DFT results

- NaOsO3 in No. 62: r²SCAN0 calculated band-gap energy 2.9 eV [experiment: band gap 0.1 eV (extrapolated to 0 K, by optical conductivity)]
- B3 MgS, at the r2SCAN geometry: LC-ωPBE calculated band-gap energy 9.5 eV
- Cs2In2(Te4O10)(TeO3)2 in No. 2, at the r2SCAN geometry: PBE0 calculated band-gap energy 5.1 eV
- RbCuZrS3 in No. 63, at the r2SCAN geometry: HSE06 with spin-orbit coupling calculated band-gap energy 1.5 eV [experiment: band gap 1.44 eV (diffuse reflectance)]
- tetragonal CsO2: HSE06+D3 calculated band-gap energy 1.9 eV
- Bi2Ge3O9 in P63/m: optB88-vdW calculated band-gap energy 3.0 eV
- HgIn2S4 in Fd-3m: DFT (r2SCAN) calculated band-gap energy 0.9 eV [experiment: band gap 2.0 eV (spinel)]
- half-Heusler HfCoSb: HSEsol calculated band-gap energy 1.5 eV
- tarapacaite (K2CrO4): rev-vdW-DF2 calculated band-gap energy 2.9 eV
- zincospiroffite (Zn2Te3O8): HSE06+D3 calculated band-gap energy 4.8 eV [experiment: band gap 3.75 eV (single crystal, optical absorption)]
- δ-CsPbI3 in No. 62, after r2SCAN+rVV10 structural relaxation: r²SCANh calculated band-gap energy 3.4 eV
- zinc-blende AlP in F-43m: SCAN calculated band-gap energy 1.9 eV [experiment: band gap 2.5 eV (300 K)]
- Nd3Te4 in I-43d, on the r2SCAN+rVV10 structure: hybrid DFT (HSE06) (remark: 4f levels left out) calculated band-gap energy 0.0 eV
- wurtzite CdSe: r²SCAN-L calculated band-gap energy 0.9 eV [experiment: band gap 1.75 eV (hexagonal, 293 K)]
- tetragonal spinel LiZnNbO4: r²SCANh calculated band-gap energy 4.4 eV
- AgPd(IO3)3 in No. 2, at the r2SCAN geometry: LC-ωPBE calculated band-gap energy 8.9 eV
- VMoO5 in P4/n: PBE0 calculated band-gap energy 4.1 eV [experiment: optical gap 0.9 eV (direct allowed extrapolation, lower of two edges, photoacoustic spectroscopy)]
- Tl2Hg3Te4 in No. 15: B3LYP (remark: it relaxed far from the starting structure) calculated band-gap energy 2.4 eV [experiment: optical gap 0.9 eV (at an unstated temperature)]
- KBO2 in No. 167: hybrid DFT (HSE06) calculated band-gap energy 5.9 eV
- calcite-type VBO3 in No. 167, using the r2SCAN+U-optimized structure: LC-ωPBE calculated band-gap energy 8.8 eV
- pyrochlore Nd2Zr2O7: PBE0 (remark: 4f levels left out) calculated band-gap energy 5.9 eV
- K3B6O10Cl in R3m, on the r2SCAN structure: hybrid DFT (HSE06) calculated band-gap energy 6.9 eV
- RbAuCl4 in No. 15, after r2SCAN+rVV10 structural relaxation: G₀W₀@r²SCAN calculated band-gap energy 4.3 eV [experiment: optical gap 2.37 eV (layered ABX4 type, monoclinic, powder absorption spectroscopy)]
- wurtz-kesterite Li2ZnSnSe4: HSE06+D3 calculated band-gap energy 2.7 eV [experiment: band gap 2.0 eV (powder, diffuse reflectance)]
- Tl2Te3 in No. 9: DFT (PBE) calculated band-gap energy 0.5 eV [experiment: Tl2Te3 (C2/c): band gap 0.7 eV (single crystal, conductivity and Hall effect)]
- orthorhombic perovskite LaInO3, at the r2SCAN geometry: PBE0 calculated band-gap energy 5.0 eV
- Cs2CdGe3Se8 in No. 19: HSE06+D3 calculated band-gap energy 2.4 eV [experiment: band gap 2.49 eV (orthorhombic)]
- vacancy-ordered double perovskite Rb2SnBr6, after r2SCAN+rVV10 structural relaxation: r²SCANh calculated band-gap energy 2.2 eV
- Ba2V4Te3O18 in No. 15: B3LYP (remark: it relaxed far from the starting structure) calculated band-gap energy 4.7 eV
- B1 LuN, at the r2SCAN geometry: HLE17 calculated band-gap energy 1.3 eV [experiment: band gap 1.55 eV (rock-salt)]
- 1T-ZrS2, after r2SCAN+rVV10 structural relaxation: r²SCANh calculated band-gap energy 1.7 eV [experiment: band gap 1.82 eV]
- Tl2CeP2S7 in No. 14: rev-vdW-DF2 calculated band-gap energy 0.1 eV